Computed values

In in Pm-3m by r2SCAN → volume 28.3 Å³ per atom [experimental value: In (I4/mmm): volume = 25.49 Å³/atom (diffraction)]
NbAs in I41md by SevenNet-0 (machine-learned potential) → volume 18.0 Å³ per atom [experimental value: volume = 17.39 Å³/atom (diffraction)]
RuNbO4 in Cmmm, +1% biaxial strain in the (001) plane by SevenNet-0 (machine-learned potential) → volume 11.7 Å³ per atom
MgNi4Ge in P-6m2, pressurized to 10 GPa by revPBE → volume 11.9 Å³ per atom
Ag2MnSnO4 in Pc by PBE+U → volume 16.2 Å³ per atom
PbSb4Te7 in P-3m1 by rVV10 → volume 34.4 Å³ per atom
ordered Hf0.5Zr0.5O2 in Cmmm by SevenNet-0 (machine-learned potential) → volume 13.0 Å³ per atom
Sn3Cd3Cu2O8 in P4mm by PBE+D3(BJ) → volume 14.1 Å³ per atom
ordered W0.5Mo0.5N in Imm2, uniaxial strain ε = -1.2% along [010] by PBE → volume 10.2 Å³ per atom
VZrC2 in R-3m, uniaxial strain ε = -3.6% along [11-20] by PW91 → volume 10.7 Å³ per atom
3R-TaS2 in R3m by PBE+D3(BJ) → volume 18.7 Å³ per atom [experimental value: TaS2 (Fmm2): volume = 35.06 Å³/atom (diffraction)]
Al4Cu2Ni3Ir in P3m1 by PET-OMat-S (machine-learned potential) → volume 13.9 Å³ per atom